DFT results

With DFT-PBE, we obtain for the (010) surface of MnVP2 in Pmn21 (10.6 Å film) (remark: doubtful) a work function φ of 4.56 eV.

Calculations on a (11-20) slab of w-boron nitride in P6_3mc (6.4 Å thin film) with non-SCC DFTB+LJ (tight binding) yield a surface energy σ of 1.50 J/m^2.

Calculations on a (11-20) slab of lonsdaleite germanium (H-capped slab of thickness 4.0 Å) with DFT (LDA) yield a theoretical band gap of 2.61 eV.

Calculations on Co5Pd2 in C2/m with r2SCAN+rVV10 yield a net spin moment of 1.43 μB per atom.

Calculations on a (001) slab of rock-salt lutetium monosulfide in Fm-3m (10.6 Å thin film) with r2SCAN+D3(BJ)+SOC yield a work function φ of 2.33 eV.

With PBEsol+D3, we obtain for neutral Li at an interstitial site in Ba3AlAs3 in Cmce (28-atom cell, μi = μi(pure element)) (remark: doubtful: it includes the strain energy of another functional's geometry) a formation energy E_f of 0.25 eV.

Calculations on Hf4C3N in Pm-3m with DFT-PBE yield a S-wave velocity of the polycrystalline material of 3.860 km/s and a θD^el of 547.9 K.

Calculations on a (010) slab of orthorhombic lithium indium diselenide (4.3 Å thin film) with PBE0@PBE yield a theoretical band gap of 3.88 eV. In the lab, bulk LiInSe2 (Pna21) shows a band gap of 2.86 eV.

Calculations on Sb substituting for S (site 2 of 3) in CdZn5S3Se3 in P3m1 (1 in 9) with DFT-PBE (remark: doubtful: the moment doesn't fit the electron count, so bands are partly filled on this k-mesh) yield a theoretical largest spacing between adjacent energy levels near the Fermi level of 0.710 eV and a theoretical electronic gap between occupied and empty levels of 0.000 eV.

Calculations on a (110) slab of lithium cobalt oxide in P4/mmm (4.2 Å thin film) with DFT-PBE yield a net spin moment of 0.72 μB per atom.

Calculations on a (0001)-cut slab of copper (t ≈ 14 Å, outermost Cu atoms replaced with Ag) with DFT (LDA) yield a D(E) averaged from about 0.2 eV below to about 0.2 eV above EF of 0.282 states/eV per atom.

With PBE+D3(BJ), we obtain for ordered Hf0.25Zr0.5Ti0.25Te2 in P2/m a density of 7.218 g/cm3, an average nearest-neighbor distance ⟨dNN⟩ of 2.829 angstrom, a lattice parameter a of 6.652 angstrom, a cell parameter along the b axis of 3.826 angstrom, a lattice parameter c of 12.92 angstrom and a conventional unit cell angle β of 90.23 deg.

With DFT (LDA), we obtain for a free-standing 2D crystal of WSSe in R3m (3L) a theoretical band gap of 0.44 eV. In the lab, WSSe (R3m) shows an optical gap of 1.84 eV (film, 1 layer, photoluminescence band centre).

Calculations on cubic perovskite rubidium magnesium fluoride with DFT-PBE yield a lattice parameter a of 4.122 angstrom.

Calculations on a (11-20) slab of ZnSnTe3 in R3m (8.4 Å thin film) with DFT-PBEsol yield an average nearest-neighbor distance ⟨dNN⟩ of 2.749 angstrom, a z_max − z_min of the slab's atomic positions of 6.956 angstrom and a separation of the closest pair of atoms of 2.643 angstrom.

With HSE06@PBE, we obtain for a (010) slab of ferroelectric orthorhombic hafnium oxide (10.0 Å thin film) a theoretical band gap of 5.36 eV. In experiments on bulk HfO2 (phase not stated), the band gap is 5.8 eV (approximate value).

Calculations on a (110) slab of MnCoB4 in Pmm2 (7.1 Å thin film) with DFT (r2SCAN) (remark: doubtful: it includes the strain energy of another functional's geometry) yield a surface energy σ of 2.46 J/m^2.

Calculations on ordered Ta0.5Nb0.5Ru in P4/mmm with optB86b-vdW (remark: doubtful: it includes the strain energy of another functional's geometry) yield an E_form of -0.25 eV per atom.

With HSEsol, we obtain for a Cl dopant on a Se site (next to 6 Sb) in BiSb3Se3Te3 in Cm (site fraction 1/9) a theoretical electronic gap between occupied and empty levels of 0.000 eV.

With DFT-PBE, we obtain for the (10-10) surface of delafossite CuScO2 in R-3m (5.5 Å film) an electron affinity χ of 4.38 eV.

Calculations on the (11-20) surface of TlGaPAs in R3m (6.2 Å film) with hybrid DFT (HSE06) yield a valence band maximum below the vacuum level of 5.35 eV.

With PBE+D3(BJ), we obtain for B1 potassium fluoride (remark: doubtful: it includes the strain energy of another functional's geometry) an E_form of -2.81 eV per atom. Experiment gives it a formation enthalpy of -563 kJ/mol, or -2.92 eV/atom (standard enthalpy).

With DFT-PBE, we obtain for Cs4SnPb3I12 in Pm an E_form of -1.16 eV per atom.

With EAM (force field), we obtain for FeCo3PtNi3 in P4mm an atomic volume of 11.3 A^3/atom.

With DFT-PBE, we obtain for a (10-10) slab of zirconium monogermanide in P6_3/mmc (9.9 Å thin film) a work function φ of 4.32 eV.

Calculations on a (0001) slab of WMo2 in P-3m1 (8.2 Å thin film) with DFT (r2SCAN) yield a work function φ of 4.13 eV.

With DFT (r2SCAN), we obtain for a neutral vacant Si site (site 1 of 5) in ordered TiSi0.875Ge0.125 in P2/m (32-atom host supercell) an average outward movement of the atoms coordinating the defect site of -0.025 angstrom and a max. displacement of host atoms of 0.104 angstrom.

With AM05, we obtain for an Ag dopant on a Pd site in palladium silicide in Fm-3m (site fraction 1/16) (remark: doubtful: it includes the strain energy of another functional's geometry) a substitutional energy of 1.60 eV.

Calculations on a (11-20) film of Ga2PSb (about 8 Å thick) with DFT-PBE yield a valence band maximum below the vacuum level of 4.94 eV.

With r2SCAN+rVV10, we obtain for chromium(III) oxychloride in Pmmn an electron effective mass m* of 1.51 m₀.

With r2SCAN+D3(BJ), we obtain for SbAsI6 in R3 a lattice parameter a of 7.319 angstrom, a lattice parameter c of 20.48 angstrom, a density of 5.023 g/cm3, an average nearest-neighbor distance ⟨dNN⟩ of 2.858 angstrom and a mean interlayer distance of 6.828 angstrom.

With PBE+rVV10L, we obtain for beta-molybdenum ditelluride a D(E) averaged from about 0.4 eV below to about 0.4 eV above EF of 0.369 states/eV per atom.